{"compound": "C14H10F6N6", "space_group": "C2/c", "method": "r2SCAN+rVV10 shifted to the HSE06 gap", "long-wavelength limit of the optical refractive index n∞": 1.73, "high-frequency relative permittivity": 2.98, "refractive index at 589 nm": 1.77, "birefringence in the long-wavelength limit": 0.342, "optical anisotropy Δn (589 nm)": 0.394, "Abbe number": 22}
{"compound": "trizinc divanadate", "space_group": "C2/c", "method": "r2SCAN shifted to the HSE06 gap", "long-wavelength limit of the optical refractive index n∞": 2.04, "high-frequency relative permittivity": 4.17, "refractive index at 589 nm": 2.10, "birefringence in the long-wavelength limit": 0.064, "optical anisotropy Δn (589 nm)": 0.071, "Abbe number": 25}
{"compound": "rubidium dimolybdate", "space_group": "Ama2", "method": "r2SCAN shifted to the HSE06 gap", "long-wavelength limit of the optical refractive index n∞": 1.87, "high-frequency relative permittivity": 3.48, "refractive index at 589 nm": 1.91, "birefringence in the long-wavelength limit": 0.050, "optical anisotropy Δn (589 nm)": 0.055, "Abbe number": 28}
{"compound": "gamma-BiBO", "space_group": "P2_1/c", "method": "r2SCAN shifted to the HSE06 gap+SOC", "long-wavelength limit of the optical refractive index n∞": 2.00, "high-frequency relative permittivity": 3.99, "refractive index at 589 nm": 2.04, "birefringence in the long-wavelength limit": 0.060, "optical anisotropy Δn (589 nm)": 0.067, "Abbe number": 31, "experimental value": "BiB3O6 (C2): refractive index 1.7585 (single crystal, least principal value); BiB3O6 (monoclinic, C2): electronic permittivity 2.9 (single crystal, along b, 300 K, polarized IR reflectivity)"}
{"compound": "PdC6N2H18Cl2", "space_group": "C2/m", "method": "r2SCAN+rVV10 shifted to the HSE06 gap", "long-wavelength limit of the optical refractive index n∞": 1.67, "high-frequency relative permittivity": 2.79, "refractive index at 589 nm": 1.70, "birefringence in the long-wavelength limit": 0.109, "optical anisotropy Δn (589 nm)": 0.125, "Abbe number": 38}
{"compound": "KVO2(HPO4)", "space_group": "Pbca", "method": "r2SCAN shifted to the HSE06 gap", "long-wavelength limit of the optical refractive index n∞": 1.80, "high-frequency relative permittivity": 3.23, "refractive index at 589 nm": 1.85, "birefringence in the long-wavelength limit": 0.163, "optical anisotropy Δn (589 nm)": 0.196, "Abbe number": 21}
{"compound": "barium magnesium tin telluride Ba2MgSnTe5", "space_group": "Cmc2_1", "method": "r2SCAN+rVV10 shifted to the HSE06 gap", "long-wavelength limit of the optical refractive index n∞": 3.24, "high-frequency relative permittivity": 10.5, "refractive index at 589 nm": 2.97, "birefringence in the long-wavelength limit": 0.480, "optical anisotropy Δn (589 nm)": 0.411, "direct absorption onset at α = 1 μm⁻¹ [eV]": 0.43}
{"compound": "BaZr(AsO4)2", "space_group": "C2/m", "method": "r2SCAN shifted to the HSE06 gap", "long-wavelength limit of the optical refractive index n∞": 1.73, "high-frequency relative permittivity": 3.00, "refractive index at 589 nm": 1.75, "birefringence in the long-wavelength limit": 0.045, "optical anisotropy Δn (589 nm)": 0.047, "Abbe number": 48}
{"compound": "Li2ScO2F", "space_group": "Pmmn", "method": "r2SCAN shifted to the HSE06 gap", "long-wavelength limit of the optical refractive index n∞": 1.76, "high-frequency relative permittivity": 3.09, "refractive index at 589 nm": 1.78, "birefringence in the long-wavelength limit": 0.052, "optical anisotropy Δn (589 nm)": 0.056, "Abbe number": 48}
{"compound": "K4(O2)6Br", "space_group": "Im-3", "method": "r2SCAN shifted to the HSE06 gap", "long-wavelength limit of the optical refractive index n∞": 1.94, "high-frequency relative permittivity": 3.76, "refractive index at 589 nm": 0.54, "direct absorption onset at α = 1 μm⁻¹ [eV]": 1.55, "calculated absorption edge offset above Eg [eV]": 0.09, "direct absorption onset at α = 10 μm⁻¹ [eV]": 1.72}
{"compound": "CsRbNbF6", "space_group": "P-31c", "method": "r2SCAN shifted to the HSE06 gap", "long-wavelength limit of the optical refractive index n∞": 1.46, "high-frequency relative permittivity": 2.14, "refractive index at 589 nm": 1.47, "birefringence in the long-wavelength limit": 0.012, "optical anisotropy Δn (589 nm)": 0.013, "direct absorption onset at α = 1 μm⁻¹ [eV]": 5.39}
{"compound": "palladium gallium rhodium oxide PdGaRhO6", "space_group": "P4_2nm", "method": "r2SCAN shifted to the HSE06 gap", "long-wavelength limit of the optical refractive index n∞": 3.58, "high-frequency relative permittivity": 12.8, "refractive index at 589 nm": 2.95, "birefringence in the long-wavelength limit": 0.299, "optical anisotropy Δn (589 nm)": 0.204, "direct absorption onset at α = 1 μm⁻¹ [eV]": 1.34}
{"compound": "Rb3NbPo4", "space_group": "I-43m", "method": "r2SCAN+rVV10 shifted to the HSE06 gap", "long-wavelength limit of the optical refractive index n∞": 2.58, "high-frequency relative permittivity": 6.65, "refractive index at 589 nm": 3.11, "direct absorption onset at α = 1 μm⁻¹ [eV]": 1.45, "calculated absorption edge offset above Eg [eV]": 0.00, "direct absorption onset at α = 10 μm⁻¹ [eV]": 1.92}
{"compound": "Ag2SnTeS2", "space_group": "Imm2", "method": "r2SCAN+rVV10 shifted to the HSE06 gap", "long-wavelength limit of the optical refractive index n∞": 2.89, "high-frequency relative permittivity": 8.37, "refractive index at 589 nm": 3.13, "birefringence in the long-wavelength limit": 0.138, "optical anisotropy Δn (589 nm)": 0.145, "direct absorption onset at α = 1 μm⁻¹ [eV]": 1.00}
{"compound": "potassium bismuth zinc chloride KBiZn2Cl8", "space_group": "R-3", "method": "r2SCAN+rVV10 shifted to the HSE06 gap", "long-wavelength limit of the optical refractive index n∞": 1.88, "high-frequency relative permittivity": 3.52, "refractive index at 589 nm": 1.93, "birefringence in the long-wavelength limit": 0.011, "optical anisotropy Δn (589 nm)": 0.013, "Abbe number": 24}
{"compound": "lithium cerium bismuth selenide Li3CeBi2Se6", "space_group": "C2/m", "method": "r2SCAN shifted to the HSE06 gap", "long-wavelength limit of the optical refractive index n∞": 2.71, "high-frequency relative permittivity": 7.36, "refractive index at 589 nm": 2.89, "birefringence in the long-wavelength limit": 0.093, "optical anisotropy Δn (589 nm)": 0.116, "direct absorption onset at α = 1 μm⁻¹ [eV]": 3.73}